Simulation summary

r2SCANh gives orthorhombic praseodymium gallate an electronic dielectric constant of 4.32, a lowest optical phonon frequency ω_opt(Γ) of 89 cm-1 and a top of the phonon spectrum at Γ with the LO–TO correction applied of 719 cm-1.

HSE06, on the structure from r2SCAN+U gives nickel(II) pyrophosphate (Ni2P2O7) (C2/m) an electronic dielectric constant of 3.10.

DFT (r2SCAN) predicts that CuPt2S4 (P2/m) has an electronic dielectric constant of 17.01, a wavenumber of the softest optical phonon of 74 cm-1, a top of the phonon spectrum at Γ with the LO–TO correction applied of 397 cm-1, a greatest of the three principal refractive indices of 4.84 and an average Pt BEC of 0.75 e.

r2SCANh predicts that kesterite Ag2ZnGeS4 (I-4) has an electronic dielectric constant of 5.93, a lowest optical phonon frequency ω_opt(Γ) of 33 cm-1 and a top of the phonon spectrum at Γ with the LO–TO correction applied of 406 cm-1.

hybrid DFT (HSE06) predicts that InSiS3 (P-31m) has an electronic dielectric constant of 4.91, a lowest optical phonon frequency ω_opt(Γ) of 57 cm-1 and a top of the phonon spectrum at Γ with the LO–TO correction applied of 603 cm-1.

HSE06, on the structure from r2SCAN+U gives Ag2NiMnO4 (P2/c) an electronic dielectric constant of 6.92.

HSEsol predicts that ordered In0.25Al0.75As (P-43m) has an electronic dielectric constant of 8.84, a lowest optical phonon frequency ω_opt(Γ) of 74 cm-1 and a top of the phonon spectrum at Γ with the LO–TO correction applied of 391 cm-1.

DFT (PBEsol) gives corundum-type rhodium sesquioxide an electronic dielectric constant of 19.60, a lowest optical phonon frequency ω_opt(Γ) of 200 cm-1, a top of the phonon spectrum at Γ with the LO–TO correction applied of 630 cm-1 and a Reststrahlen band width (Re ε < 0) within 770–1250 cm⁻¹ of 0 cm-1.

r2SCANh gives In2AlN3 (Cmc21) an electronic dielectric constant of 5.69, a lowest optical phonon frequency ω_opt(Γ) of 108 cm-1 and a top of the phonon spectrum at Γ with the LO–TO correction applied of 767 cm-1.

r2SCANh predicts that scheelite-type BaMoO4 (I41/a) has an electronic dielectric constant of 3.27, a lowest optical phonon frequency ω_opt(Γ) of 78 cm-1 and a top of the phonon spectrum at Γ with the LO–TO correction applied of 930 cm-1.

As measured, GaSe0.5S0.5 (alloy, P63/mmc) has an electronic permittivity of 6.21 (single-oscillator fit of optical refractive index). DFT (r2SCAN) predicts that ordered GaSe0.5S0.5 (Pnma) has an electronic dielectric constant of 6.27.

r2SCANh predicts that Zn2(AsO4)(OH) (Pnnm) has an electronic dielectric constant of 2.98, a lowest optical phonon frequency ω_opt(Γ) of 44 cm-1 and a top of the phonon spectrum at Γ with the LO–TO correction applied of 3794 cm-1.

r2SCAN0 gives La2Si3O9 (P-1) an electronic dielectric constant of 2.64, a lowest optical phonon frequency ω_opt(Γ) of 64 cm-1 and a top of the phonon spectrum at Γ with the LO–TO correction applied of 1148 cm-1.

HSE06, on the structure from r2SCAN gives β-VTeO4 an electronic dielectric constant of 4.25.

HSEsol gives Bi2TiO5 (Cmc21) an electronic dielectric constant of 4.82, a lowest optical phonon frequency ω_opt(Γ) of 59 cm-1 and a top of the phonon spectrum at Γ with the LO–TO correction applied of 911 cm-1.

As measured, BeO (P63mc) has an electronic permittivity of 2.95 (square of refractive index). HSEsol predicts that bromellite (beryllia) has an electronic dielectric constant of 2.95, a lowest optical phonon frequency ω_opt(Γ) of 338 cm-1 and a top of the phonon spectrum at Γ with the LO–TO correction applied of 1131 cm-1.

r2SCANh predicts that Ti3SnO8 (Cmmm) has an electronic dielectric constant of 5.61, a lowest optical phonon frequency ω_opt(Γ) of -41 cm-1 and a top of the phonon spectrum at Γ with the LO–TO correction applied of 823 cm-1.

DFT (r2SCAN) gives pyrochlore La2Hf2O7 (Fd-3m) an electronic dielectric constant of 4.30, a wavenumber of the softest optical phonon of 52 cm-1 and a top of the phonon spectrum at Γ with the LO–TO correction applied of 758 cm-1.

DFT (r2SCAN) gives zirconium nitride fluoride (ZrNF) (P21/c) an electronic dielectric constant of 5.58, a lowest optical phonon frequency ω_opt(Γ) of 100 cm-1, a top of the phonon spectrum at Γ with the LO–TO correction applied of 829 cm-1 and an average frequency of the IR-active modes of 215 cm-1.

r2SCAN0 predicts that tribarium silicate (Ba3SiO5) (I4/mcm) has an electronic dielectric constant of 3.29, a lowest optical phonon frequency ω_opt(Γ) of 44 cm-1 and a top of the phonon spectrum at Γ with the LO–TO correction applied of 986 cm-1.

r2SCANh gives ZnInAlO4 (Cmcm) an electronic dielectric constant of 3.52, a lowest optical phonon frequency ω_opt(Γ) of 81 cm-1 and a top of the phonon spectrum at Γ with the LO–TO correction applied of 877 cm-1.

As measured, HfSiO4 (phase not stated) has an electronic permittivity of 3.8. r2SCAN0 predicts that hafnium orthosilicate (HfSiO4) (I41/amd) has an electronic dielectric constant of 3.42, a lowest optical phonon frequency ω_opt(Γ) of 150 cm-1 and a top of the phonon spectrum at Γ with the LO–TO correction applied of 1145 cm-1.

HSEsol gives ordered AlSb0.5P0.5 (I-42d) an electronic dielectric constant of 8.95, a lowest optical phonon frequency ω_opt(Γ) of 88 cm-1 and a top of the phonon spectrum at Γ with the LO–TO correction applied of 460 cm-1.

DFT (r2SCAN) predicts that Ca3Ge2As4 (P21/c) has an electronic dielectric constant of 10.37.

HSE06, on the structure from r2SCAN+U gives lithium chromium pyrophosphate (LiCrP2O7) (C2) an electronic dielectric constant of 3.06.

HSEsol predicts that LiGaGe2Se6 (Cc) has an electronic dielectric constant of 5.82, a lowest optical phonon frequency ω_opt(Γ) of 38 cm-1 and a top of the phonon spectrum at Γ with the LO–TO correction applied of 336 cm-1.

DFT (r2SCAN) gives In2SeS2 (I41md) an electronic dielectric constant of 4.79.

DFT (r2SCAN) predicts that lutetium oxysulfide (Lu2O2S) (P-3m1) has an electronic dielectric constant of 4.88, a lowest optical phonon frequency ω_opt(Γ) of 103 cm-1 and a top of the phonon spectrum at Γ with the LO–TO correction applied of 553 cm-1.

r2SCANh predicts that Ca4AsCl5 (Cmmm) has an electronic dielectric constant of 3.38, a lowest optical phonon frequency ω_opt(Γ) of 66 cm-1 and a top of the phonon spectrum at Γ with the LO–TO correction applied of 324 cm-1.

r2SCANh predicts that GaAl2As3 (Cc) has an electronic dielectric constant of 8.72, a lowest optical phonon frequency ω_opt(Γ) of 73 cm-1 and a top of the phonon spectrum at Γ with the LO–TO correction applied of 392 cm-1.

r2SCANh predicts that YAgTe2 (P-421m) has an electronic dielectric constant of 8.81, a lowest optical phonon frequency ω_opt(Γ) of 39 cm-1 and a top of the phonon spectrum at Γ with the LO–TO correction applied of 194 cm-1.

DFT (r2SCAN) gives CaMgF4 (C2/c) an electronic dielectric constant of 2.08, a lowest optical phonon frequency ω_opt(Γ) of 126 cm-1 and a top of the phonon spectrum at Γ with the LO–TO correction applied of 584 cm-1.